Computed values

CaCu4P2 in P42/mnm by DFT-r2SCAN → shear modulus G 61 GPa, elastic modulus (E) 156 GPa
rhombohedral BiAlBr<sub>6</sub> in R3, temperature: 300, bands: hse06, carriers: holes, doping: 19 by perturbation theory (r²SCAN) → AMSET input high-frequency relative permittivity 4.2
trirutile-type lithium hexafluoromolybdate(IV) by r²SCAN+U (remark: the magnetic order is undecided) → maximum local magnetic moment 1.11 μ_B, magnetisation μ<sub>0M</sub> 0.23 T, energy of the lowest non-ferromagnetic order relative to the ferromagnetic state 0.0 meV per magnetic atom
SrRe2O8 in P4/nnc by DFT-r2SCAN → ΔE<sub>f</sub> -2.2 eV atom⁻¹
SrAu2GeSe4 in I222 by r²SCAN+rVV10 → total magnetic moment per atom 0.0 μB per atom
trigonal ordered Ba<sub>1.5</sub>Sr<sub>0.5</sub>Pd in P-3m1, wavelength: 633, thickness: 200 by DFT-PBEsol → CIELAB yellow-blue coordinate b* 9, C* 9, planar-surface α<sub>s</sub> 51 %, daylight transmittance at a film thickness of 200 nm 0.0 %, energy width of the hyperbolic regime 0.00 eV, reflectance contrast between polarisations at 633 nm 7 points
monoclinic RbNaPdO<sub>2</sub> in P2<sub>1</sub>/m by DFT-r2SCAN → volume per atom 15 Å3/atom
tetragonal SrMg<sub>2</sub>MoN<sub>4</sub> in I-42m by r²SCAN with independent particles and HSE06's gap → high-frequency dielectric constant ε<sub>∞</sub> in the independent-particle approximation 5.65, constringence 15.8, polarization-dependent absorption edge shift 0.05 eV, abs. coeff. (589 nm) 0.00 per μm
hexagonal SrPdN in P6<sub>3</sub>/mmc by DFT-r2SCAN → volumetric mass density 6.83 g cm⁻³, density of states at the Fermi energy 0.282 per eV per atom
orthorhombic Rb<sub>3</sub>PO<sub>2</sub>S<sub>2</sub> in Pnma by DFT-HSE06 → theoretical bandgap energy 4.7 eV
Hf3ZnB4 in P-6m2 by DFT-r2SCAN → theoretical bandgap energy 0.0 eV
rhombohedral ordered InTe<sub>0.5</sub>Se<sub>0.5</sub> in R-3m by DFT-PBE → volume per atom 28 Å3/atom
NbNi3 in P63/mmc by DFT-PBEsol → volume per atom 12 Å3/atom; vs experiment: NbNi3 (Pmmn): volume = 12.44 Å³/atom (diffraction)
Mg2Os(CN)6 in Immm by r²SCAN+rVV10 → ΔE<sub>f</sub> -0.2 eV atom⁻¹
hexagonal KHg(CO<sub>3</sub>)F in P-6 by DFT-r2SCAN → total magnetic moment per atom 0.0 μB per atom
cubic NaZnP in F-43m by DFT-HSE06 → theoretical bandgap energy 1.6 eV